Calculated properties

Formula, Symmetry, System, expt., Theory, Remark, Result
GaPd₂Zr, P6₃/mmc, -, -, PET-MAD-S 1.6 (machine-learned potential), -, C44 41.41 GPa; ν_VRH 0.347; longitudinal wave speed cL in a polycrystal 4.893 km s⁻¹; transverse wave speed cT in a polycrystalline solid 2.365 km s⁻¹; Debye temperature ΘD from the average sound velocity 307.8 K
TeO2, P42/mbc, -, TeO2 (P41212): volume = 14.70 Å³/atom (diffraction), r²SCAN+D3(BJ), -, cell volume per atom 16.0 Å³ per atom
ZrSe, P6₃/mmc, -, -, PBEsol, -, mean density of states in a window of roughly ±0.2 eV centred on EF 0.360 states/eV per atom; ⟨vF⟩ 3.795 10⁵ m/s; G_VRH 80.92 GPa; VRH Young's modulus 201.2 GPa; C11 184.2 GPa; C12 91.37 GPa
AlCrRh4Ga2, P4/mmm, at 9 GPa, -, r2SCAN, -, mean density of states in a window of roughly ±0.4 eV centred on EF 0.440 states/eV per atom; largest atomic spin magnetic moment 3.028 μ_B
ZrScNO₂, Imma, -, -, PBEsol, doubtful: the gap is so narrow that the bands may be inverted, CBM effective mass 0.22 mₑ
NiPdSi₂, P4mm, -, -, PBEsol, -, formation energy per atom -0.53 eV/atom
Hf4Ag3AuCu16, P-43m, at 4.5 GPa, -, r2SCAN, -, cell length a 6.837 Å; density ρ 11.70 g/cm^3; mean nearest-neighbour distance 2.549 Å; minimum distance from Cu to its nearest neighbors 2.409 Å; maximum first-shell bond length around copper 2.433 Å; relative volume variation -2.572 %
WNbSe₅, P2₁/m, -, -, HSE06, doubtful: it includes the strain energy of another functional's geometry, formation energy per atom -0.65 eV/atom
TiSiC₂, P6₃mc, "uniaxial [112̄0] strain of +1.5%, laterally clamped", -, HSE03, -, computed lowest direct bandgap 1.843 eV
TaSTe, F4̄3m, -, -, vdW-DF-cx, -, formation energy per atom -0.80 eV/atom
Cu3Au-type Pt₃Mn, -, ↑↑↓↓ spin order, -, r²SCAN+SOC, -, computed band gap 0.00 eV
PbBa₄SeI₂, P2/m, under biaxial strain of -3% in the (001) plane, -, PBEsol, -, cell volume per atom 40.2 Å³ per atom
TaCs₄Sb₃N₈, P4̄, -, -, r2SCAN, -, cell volume per atom 20.8 Å³ per atom
Zr₂TiLiO₆, I4/m, at the lattice parameters of LiTiPb₂O₆, -, PBEsol, -, mean density of states in a window of roughly ±0.2 eV centred on EF 0.389 states/eV per atom; spin polarization ratio near the Fermi energy 7.71 %; largest atomic spin magnetic moment 0.033 μ_B
Pd₂Zr₃Si₄, C2/m, -, -, PET-OMat-S (machine-learned potential), -, bulk modulus B0 150 GPa
Ca₂SiSe₄, Cmmm, -, -, HSE06, -, computed band gap 0.87 eV
ordered Cd₀.₇₅Hg₀.₂₅S₀.₅Te₀.₅, R3m, -, -, r2SCAN, -, cell length a 4.398 Å; unit-cell parameter c 43.24 Å; density ρ 5.895 g/cm^3; mean nearest-neighbour distance 2.627 Å
C8H10P2, P21/c, at 2 GPa, -, r²SCAN+D3(BJ), doubtful, hole conductivity effective mass (directional harmonic mean) 2.633 mₑ
ordered Mg₀.₅Hg₀.₂₅Zn₀.₂₅S, P3m1, -, -, r2SCAN, -, hole conductivity effective mass (directional harmonic mean) 0.509 mₑ
GaAlAgLiS₄, I4̄, -, -, AFQMC, -, cohesive energy Ec 3.975 eV/atom
ordered Zr₀.₈Ti₀.₂Zn, P4/mmm, -, -, HSE06, -, computed band gap 0.00 eV
C₂CuN₂Se₂, C2/m, at 0.5 GPa, -, LDA, -, computed band gap 0.00 eV
PtVTiSe₆, Cm, -, -, rev-vdW-DF2, -, net spin moment 0.11 Bohr magnetons per atom
SnW₂TaS₈, P3m1, [112̄0] axis strained uniaxially by +3%, -, r²SCAN+D3(BJ), -, cell length a 3.308 Å; unit-cell parameter c 24.46 Å; density ρ 6.495 g/cm^3; mean nearest-neighbour distance 2.455 Å; minimum distance from Sn to its nearest neighbors 2.516 Å; maximum first-shell bond length around tin 2.536 Å